Computed values

Sc4Au3In in R-3m, no. 166, 4.5 GPa by DFT-PBEsol (remark: without LO-TO splitting) => top zone-centre optical mode 236 cm⁻¹
TaW5 in Cmmm, no. 65, 6 GPa by CHGNet 0.3.0 (machine-learned potential) (remark: without LO-TO splitting) => top zone-centre optical mode 132 cm⁻¹
CsRbPdH4 in Pmmm, no. 47 by LC-ωPBE (remark: without LO-TO splitting) => top zone-centre optical mode 1897 cm⁻¹
VTiWSi6 in P2, no. 3 by PET-OMAD-S (machine-learned potential) (remark: without LO-TO splitting) => top zone-centre optical mode 424 cm⁻¹
Cd4S3Se in I4/mmm, no. 139 by DFT-r2SCAN (remark: without LO-TO splitting) => top zone-centre optical mode 250 cm⁻¹
AlB2-type calcium disilicide by PBEsol+U (remark: without LO-TO splitting) => top zone-centre optical mode 431 cm⁻¹; vs experiment: CaSi2 (layered Zintl phase, R-3m): highest zone-centre phonon 415 cm⁻¹ (powder, Raman spectroscopy)
LaPdZnGe2 in I-4m2, no. 119, -1% (110) biaxial strain by DFT-PBEsol (remark: without LO-TO splitting) => top zone-centre optical mode 247 cm⁻¹
In3VSe4 in I-43m, no. 217 by DFT-r2SCAN (remark: without LO-TO splitting) => top zone-centre optical mode 377 cm⁻¹